Simulation summary

Calculations on Hf1 Mg1 O6 Sc2 [Imm2, No. 44] with DFT-PBE yield a conduction-band effective mass of 0.93 m_0.
Calculations on O5 V1 W1 [Pmm2, No. 25] ((001)-plane biaxial strain: +4.5%) with DFT-PBE yield a magnetization M of 0.10 μB per atom.
Calculations on Hf3Al3C5 [P63/mmc] (+1% biaxial strain in the (10-10) plane) with DFT-PBE yield a mean density of states in a window of roughly ±0.4 eV centred on E_F of 0.084 states/eV per atom, a strain-induced change in total energy of 3.173 meV per atom and an average in-plane stress (tensile positive) of 4.236 GPa.
With MACE-MPA-0 (machine-learned potential), we obtain for Bi2 Cs3 [C2/c, No. 15] (+0.5% strain applied along the [100] axis) a strain-induced change in total energy of 0.054 meV per atom and a uniaxial tensile stress (negative in compression) of 0.063 GPa.
Calculations on wurtzite AlAs with DFT (LDA) (remark: without LO-TO splitting) yield a highest-frequency Γ mode without LO–TO splitting of 364 cm^-1. When AlAs (zinc blende, F-43m) is measured, the highest zone-centre phonon is 363 cm⁻¹ (Raman).
With CHGNet 0.3.0 (machine-learned potential), we obtain for B12 Th1 [Fm-3m, No. 225] ((111)-plane biaxial strain: +2.4%) an average volume per atom of 8.7 Å³ per atom.
With PBE0@PBE, we obtain for Al3 In1 O6 [R3, No. 146] ((10-10)-plane biaxial strain: +1.5%) a calculated energy gap of 5.76 eV.
With MACE-MPA-0 (machine-learned potential), we obtain for Ba1 O3 Ta1 [Pm-3m, No. 221] an average volume per atom of 14.1 Å³ per atom.
Calculations on F5 Li1 Na4 [I4/mmm, No. 139] with DFT-PBE yield a calculated energy gap of 6.12 eV.
With DFT-PBE, we obtain for Fe1 Nd1 Si1 [P4/nmm, No. 129] an average volume per atom of 18.9 Å³ per atom.
With LAK, we obtain for Rh1 Ru9 [P-6m2, No. 187] ((0001)-plane biaxial strain: -3%) a mean density of states in a window of roughly ±0.2 eV centred on E_F of 0.775 states/eV per atom.
Calculations on F5 O1 Pb2 [C2/m, No. 12] (cell parameters taken from Sn₂OF₅) with DFT-HSE06 yield a calculated smallest valence-to-conduction band gap at the same k-point of 2.595 eV.
With mBJ, we obtain for GaInBN3 [P3m1] a calculated smallest valence-to-conduction band gap at the same k-point of 1.559 eV.
With DFT-HSE06, we obtain for Cd3SeTe2 [P3m1] a calculated smallest valence-to-conduction band gap at the same k-point of 1.207 eV.
With DFT-PBEsol, we obtain for C1 N1 Zr2 [R-3m, No. 166] a mean density of states in a window of roughly ±0.2 eV centred on E_F of 0.253 states/eV per atom and an average Fermi velocity of 8.262 10⁵ m/s.
With MACE-MPA-0 (machine-learned potential), we obtain for S1 Te2 Zn3 [I-4m2, No. 119] a second-order elastic constant C44 of 28.98 GPa, a Poisson's ratio (Hill) of 0.308, a longitudinal acoustic velocity (polycrystalline average) of 3.889 km/s, a S-wave velocity of the polycrystalline material of 2.048 km/s and a Θ_D (elastic) of 228.5 K.
With LAK, we obtain for Co1 Fe2 Ni1 [P3m1, No. 156] a magnetization M of 2.04 μB per atom.
With optB88-vdW, we obtain for Ga1 N1 (-2.4% strain applied along the [1-100] axis) an average volume per atom of 11.7 Å³ per atom. Experiment gives unstrained Ga1 N1 (P63mc) a volume of 11.52 Å³/atom (diffraction).
Calculations on ZrHf2S6 [P-3m1] with DFT-HSE06 yield a calculated energy gap of 1.62 eV.
With DFT (LDA), we obtain for C2 I2 Sr1 Zr1 [Cm, No. 8] ((001)-plane biaxial strain: +2.4%) an average volume per atom of 23.9 Å³ per atom.
Calculations on Al2 K1 Zn2 [I4/mmm, No. 139] with DFT-PBEsol yield a mean density of states in a window of roughly ±0.2 eV centred on E_F of 0.459 states/eV per atom.
Calculations on a 2D sheet of Hf1 S2 (cell parameters taken from HfSe₂) with DFT-HSE06 yield a CBM depth below vacuum of 4.70 eV.
Calculations on F6 In2 K1 Mo1 [Fm-3m, No. 225] with LAK yield a largest atomic spin magnetic moment of 2.594 μ_B.
With PET-MAD-S 1.6 (machine-learned potential), we obtain for As1 B8 N7 [Fmm2, No. 42] (remark: doubtful: it includes the strain energy of another functional's geometry) an enthalpy of formation of -0.80 eV per atom.